Simulation summary

At the r2SCAN level, the (001) surface of MoAs2S (P-1) shows an E_surf of 0.50 J/m2.
According to r2SCAN, RuSbSrZr2 (P4/nmm) has a volume per atom of 25.0 A^3/atom.
According to r2SCAN, LiNb6Sb4Te10 (I-43m) has a theoretical density of 7.87 g/cm³, a decomposition energy (negative if stable) of 93 meV per atom, a cohesion energy of 3.91 eV per atom and a Fermi-level density of states of 0.31 per eV per atom.
At the r2SCAN level, Ir3Ru3V (P6_3/m) shows an average vacancy-set energy of 2.78 eV.
According to PBEsol, GeScTi (P4/nmm) has a G of 53 GPa and a Young modulus of 137 GPa.
At the r2SCAN level, Au2Hg2Pd4Sb (Cmmm) shows a bulk modulus B0 of 122 GPa.
At the r2SCAN level, Ca3CrN3 (Cmcm) shows a volume per atom of 15.4 A^3/atom. In the lab, it shows a volume of 15.72 Å³/atom (diffraction).
At the r2SCAN, of the electrons alone, at long wavelengths level, Ca2DyNbO6 (Pc) shows a birefringence magnitude of 0.060 and an index of refraction of 2.040.
According to r2SCAN+rVV10, an Ag_i center in Cd5S4Se (R3m) (remark: may include the filling of a band) has an interstitial silver binding energy of -1.79 eV.
According to r2SCAN+rVV10, BiHf2NbO16Ti3Zn (P-1) has a G of 70 GPa and a Young modulus of 182 GPa.
At the r2SCAN level, Al18Hf3MgZn2 (Pmm2) shows a G of 61 GPa and a Young modulus of 151 GPa.
At the r2SCAN level, B6Cd4InTi4 (P3m1) shows a formation energy from the elements of -0.67 eV per atom.